Simulation summary

ordered Ga<sub>0.5</sub>Al<sub>0.5</sub>As<sub>0.5</sub>P<sub>0.5</sub> (Pm, No. 6), under uniaxial strain of -1.5% in the [010] direction by GLLB-SC -> electron effective mass m* 0.32 m₀
MoSSe, 2D sheet by DFT (PBE) (remark: without LO-TO splitting) -> highest optical phonon frequency at Γ 427 cm^-1
ordered SnZr<sub>0.5</sub>Ti<sub>0.5</sub>O<sub>3</sub> (P4mm, No. 99) by DFT (PBE) -> E<sub>f</sub> -2.4 eV/atom
LiCH3O3 (Pna21) by r2SCAN+rVV10 -> atomic volume 9 Å³/atom
bismuth phosphide (BiP) (P6<sub>3</sub>mc, No. 186) by LDA (VWN) (remark: doubtful: it includes the strain energy of another functional's geometry) -> structural energy difference relative to the R3m form 193.7 meV/atom
PdPtRb<sub>4</sub> (R-3m, No. 166) by DFT (PBEsol) -> E<sub>f</sub> 0.2 eV/atom
Fe5B2Si (I4/mcm), +1.5% uniaxial strain along [001] by AM05 -> magnetic moment per atom 1.1 μ_B/atom; vs expt.: Fe5B2Si (I4/mcm): net moment = 1.13 μB/atom (at 5 K, from the magnetisation in 5 T, on a polycrystal)
B<sub>4</sub>N<sub>3</sub>P (P3m1, No. 156) by DFT (PBEsol) -> DOS near E<sub>F</sub> (about ±0.2 eV) 0.078 states/eV per atom
BiNbTe4 (#31) by PBE+D3(BJ) -> atomic volume 30 Å³/atom
thortveitite-type manganese pyrovanadate, under uniaxial strain of +2.4% in the [010] direction by PBE0 -> magnetic moment per atom 0.9 μ_B/atom
InGaAlP3 (Imm2), +3% biaxial strain in the (001) plane, other dimensions held by DFT (PBE) -> hole eff. mass (directional harmonic avg.) 0.202 m₀, total energy per atom referenced to zero strain 19.03 meV/atom, mean in-plane stress σ<sub>∥</sub> (positive = tensile) 4.288 GPa
Pb<sub>2</sub>Pd (I4/mcm, No. 140) by MACE-MPA-0 (machine-learned potential) -> atomic volume 24 Å³/atom; vs expt.: volume = 22.95 Å³/atom (diffraction)
AlBiFe2O6 (#146) by r2SCAN+rVV10 -> magnetic moment per atom 0.6 μ_B/atom
ordered Mg<sub>0.5</sub>Zn<sub>0.5</sub>O (P3m1, No. 156), -1% isotropic strain within the (0001) plane by DFT (PBEsol) -> computed min. direct gap 1.647 eV; vs expt.: Mg0.5Zn0.5O (alloy, P63mc): band gap = 4.5 eV (film)
cubic calcium zirconium oxide, lattice parameters set to SrZrO<sub>3</sub> values by PW91 -> electron effective mass m* 0.53 m₀
Ga<sub>3</sub>N<sub>4</sub>Y (Pc, No. 7) by GLLB-SC -> electron effective mass m* 0.23 m₀
cotunnite-type strontium hydride by HSE06@PBE -> computed E<sub>gap</sub> 4.1 eV
titanium mononitride (TiN), +1.5% strain along [110], no Poisson relaxation by DFT (PBEsol) -> DOS near E<sub>F</sub> (about ±0.2 eV) 0.412 states/eV per atom, Fermi velocity averaged over the Fermi surface 7.169 10⁵ m/s, total energy per atom referenced to zero strain 3.503 meV/atom, uniaxial normal stress (compression negative) 8.086 GPa
InGaSe2 (I222), +0.75% biaxial strain in the (001) plane by r2SCAN meta-GGA -> computed E<sub>gap</sub> 0.3 eV
GeO<sub>6</sub>Si<sub>2</sub> (C2, No. 5), under uniaxial strain of +0.8% in the [100] direction by DFT (PBEsol) -> atomic volume 13 Å³/atom
Co<sub>2</sub>Ni<sub>2</sub>Pt (R3m, No. 160), -1.2% isotropic strain within the (0001) plane by DFT (PBEsol) -> magnetic moment per atom 1.0 μ_B/atom
CoNiRuSi<sub>6</sub> (Imm2, No. 44) by PET-OMat-S (machine-learned potential) -> Voigt–Reuss–Hill shear modulus 43.38 GPa, E<sub>VRH</sub> 119.6 GPa, Poisson's ratio (Voigt–Reuss–Hill average) 0.378, isotropic aggregate V<sub>P</sub> 6.543 km/s, polycrystalline shear wave velocity 2.897 km/s, Debye characteristic temperature from elastic data 405.6 K
gallium antimonide (GaSb) (Fm-3m, No. 225) by DFT-LDA -> DOS near E<sub>F</sub> (about ±0.2 eV) 0.588 states/eV per atom, Fermi velocity averaged over the Fermi surface 11.39 10⁵ m/s
W2ZrTiN4 (Pmm2) by PET-OMat-S (machine-learned potential) -> atomic volume 11 Å³/atom
α-quartz silicon dioxide, +2.25% biaxial strain parallel to (0001), zero out-of-plane strain by HSE06@PBE -> computed min. direct gap 7.858 eV; vs expt.: unstrained SiO2 (P42/mnm): optical gap = 8.75 eV (single crystal, 290 K, optical absorption threshold)
MoPtS<sub>4</sub>, 2D sheet by DFT (PBE) -> mean NN distance 2.412 Å, thickness d from the bottommost to the topmost atom 3.239 Å, a-axis lattice constant 3.255 Å, unit-cell edge length b 5.801 Å, average Pt-site bond length (6 nearest neighbors) 2.502 Å
δ-tungsten mononitride by r2SCAN meta-GGA -> DOS near E<sub>F</sub> (about ±0.2 eV) 0.489 states/eV per atom, Fermi velocity averaged over the Fermi surface 7.403 10⁵ m/s
Cu3PdN (Pm-3m), +1.5% biaxial strain in the (110) plane by DFT (PBEsol) -> DOS near E<sub>F</sub> (about ±0.2 eV) 0.117 states/eV per atom, total energy per atom referenced to zero strain 4.101 meV/atom, mean in-plane stress σ<sub>∥</sub> (positive = tensile) 4.095 GPa
MnO<sub>8</sub>Pt<sub>3</sub> (C2/m, No. 12) by DFT (PBE) -> E<sub>f</sub> -0.8 eV/atom
kotulskite (PdTe) (P63/mmc) by r2SCAN meta-GGA -> atomic volume 22 Å³/atom; vs expt.: volume = 21.17 Å³/atom (diffraction)
Pb3Sn2Se2Te3 (I4mm), -3% uniaxial strain along [110] by DFT (PBEsol) (remark: doubtful: the gap is so narrow that the bands may be inverted) -> hole eff. mass (directional harmonic avg.) 0.218 m₀
Co<sub>4</sub>NiSi<sub>10</sub> (Immm, No. 71) by GFN1-xTB (tight binding) -> incompressibility 152 GPa